With G0W0+BSE, we obtain for ZrGa2F8 [C2/m, #12] a binding energy Eb of the lowest-energy direct exciton of 1.505 eV, a lowest bright exciton energy of 5.728 eV and a refractive index n at 589 nm with electron-hole interaction of 1.574.

With HSE06+BSE, we obtain for K3TeO3F3 [R3, #146] (+1.5% equibiaxial strain in (0001)) a binding energy Eb of the lowest-energy direct exciton of 2.629 eV and a lowest bright exciton energy of 3.030 eV.

Calculations on BaGeAs2O8 [C2/m, #12] (+1.6% equibiaxial strain in (001)) with HSE06+BSE yield a binding energy Eb of the lowest-energy direct exciton of 0.757 eV, a lowest bright exciton energy of 4.158 eV, an optical reflectivity at a wavelength of 589 nm of 9.379 % and a n at 589 nm of 1.883.

Calculations on TlVF8 [Amm2] (+1% uniaxial strain along [001]) with G0W0+BSE yield a binding energy Eb of the lowest-energy direct exciton of 2.419 eV and a lowest bright exciton energy of 3.593 eV.

Calculations on KHTeO3 [P-1, #2] with HSE06+BSE yield a binding energy Eb of the lowest-energy direct exciton of 1.109 eV, a lowest bright exciton energy of 3.873 eV and a refractive index n at 589 nm with electron-hole interaction of 1.910.

Calculations on C3H6N8 [P-1, #2] (-1% equibiaxial strain in (001)) with HSE06+BSE yield a binding energy Eb of the lowest-energy direct exciton of 1.085 eV, a lowest bright exciton energy of 4.172 eV and a refractive index n at 589 nm with electron-hole interaction of 1.929.

With HSE06+BSE, we obtain for lutetium oxide bromide (LuOBr) [Pmmn, #59] (remark: doubtful) a binding energy Eb of the lowest-energy direct exciton of 0.907 eV, a lowest bright exciton energy of 4.933 eV and a refractive index n at 589 nm with electron-hole interaction of 2.020.

Calculations on strontium metaniobate (SrNb2O6) [P-31m, #162] (-0.8% equibiaxial strain in (0001)) with HSE06+BSE yield a binding energy Eb of the lowest-energy direct exciton of 0.986 eV, a lowest bright exciton energy of 4.477 eV and a refractive index n at 589 nm with electron-hole interaction of 2.199.

With HSE06+BSE, we obtain for H2InCl5 [P1, #1] a binding energy Eb of the lowest-energy direct exciton of 1.897 eV, a lowest bright exciton energy of 3.479 eV and a refractive index n at 589 nm with electron-hole interaction of 1.781.

With HSE06+BSE, we obtain for β-magnesium molybdate (under uniaxial strain of +4.5% in the [100] direction) a binding energy Eb of the lowest-energy direct exciton of 2.326 eV and a refractive index n at 589 nm with electron-hole interaction of 1.917. In experiments on unstrained MgMoO4 (C2/m), the refractive index is 1.83 (powder, at 589 nm, middle principal value, grain immersion in white light).

With HSE06+BSE, we obtain for silver tetracyanoborate (AgBC4N4) [P-43m, #215] (+1.6% equibiaxial strain in (001)) a binding energy Eb of the lowest-energy direct exciton of 1.855 eV, a lowest bright exciton energy of 4.374 eV, a strong-absorption onset (α = 10 μm⁻¹) of 4.231 eV, an optical reflectivity at a wavelength of 589 nm of 6.078 % and a n at 589 nm of 1.654.

Calculations on C3H9ClSi [P21/m] (at 0.5 GPa) with HSE06+BSE yield a binding energy Eb of the lowest-energy direct exciton of 1.537 eV, a lowest bright exciton energy of 6.295 eV and a refractive index n at 589 nm with electron-hole interaction of 1.697.

With HSE06+BSE, we obtain for InPbGaF6 [P312, #149] a binding energy Eb of the lowest-energy direct exciton of 1.088 eV, a lowest bright exciton energy of 3.239 eV, a strong-absorption onset (α = 10 μm⁻¹) of 3.110 eV, an optical reflectivity at a wavelength of 589 nm of 10.63 % and a n at 589 nm of 1.968.

Calculations on C6H16O4P2 [P-1, #2] (under an applied pressure of 4 GPa) with HSE06+BSE yield a binding energy Eb of the lowest-energy direct exciton of 0.738 eV, a lowest bright exciton energy of 4.599 eV and a refractive index n at 589 nm with electron-hole interaction of 1.906.

Calculations on BaSbAsO6 [P-31m] with G0W0+BSE yield a binding energy Eb of the lowest-energy direct exciton of 0.794 eV and a refractive index n at 589 nm with electron-hole interaction of 1.881.

With G0W0+BSE, we obtain for SiH2F2 [C2/c] a binding energy Eb of the lowest-energy direct exciton of 2.535 eV, a lowest bright exciton energy of 9.072 eV and a refractive index n at 589 nm with electron-hole interaction of 1.440.